Cr5Co (Cmmm) by MEAM (force field) (remark: without LO-TO splitting) => maximum zone-center phonon frequency (no LO-TO splitting) 258 1/cm
zirconium(IV) telluride (P63/mmc) by rev-vdW-DF2 (remark: doubtful: the average over energy may be far from the value at the Fermi level itself, and can even change the other way) => average DOS within approximately ±0.2 eV of the Fermi level 0.375 states/eV per atom
C14H24N2NiO15P4 (C2/c), pressurized to 2 GPa by LDA => magnetic moment 0.03 μB per atom
LaNiO6Br (P312), fixed LaNiO6I cell by HISS => c44 47.60 GPa, maximum local spin moment 1.771 Bohr magnetons, Poisson's ratio (Voigt–Reuss–Hill average) 0.285, longitudinal wave speed c_L in a polycrystal 5.911 km/s, isotropic aggregate V_S 3.242 km/s, Θ_D (elastic) 454.6 K
IrPtAg2Al4 (P4mm) by MS-PBEl => atomic volume 15.1 Å3/atom
InPS (C2/m) by HSEsol => calculated band-gap energy 1.48 eV
Mg3Sc2Co2 (C2/m) by r²SCAN (remark: doubtful: it includes the strain energy of another functional's geometry) => formation energy per atom -0.04 eV atom⁻¹
LaYAgAl (P4mm) by HSE => average DOS within approximately ±0.2 eV of the Fermi level 0.500 states/eV per atom, average v_F 4.658 10⁵ m/s
La4Ti3O12 (R-3) by PET-OMat-S+D3(BJ) (machine-learned potential) => atomic volume 12.3 Å3/atom; vs lab value: volume 12.33 Å³/atom (diffraction)
YScMg6 (P4/mmm) by r²SCAN => atomic volume 24.0 Å3/atom
Cu2CdSnTe4 (I-42m), uniaxial [100] strain of +1.5% by HSE => calculated band-gap energy 0.63 eV
Zr2PtRu3Si4 (P-4m2) by r²SCAN => formation energy per atom -0.78 eV atom⁻¹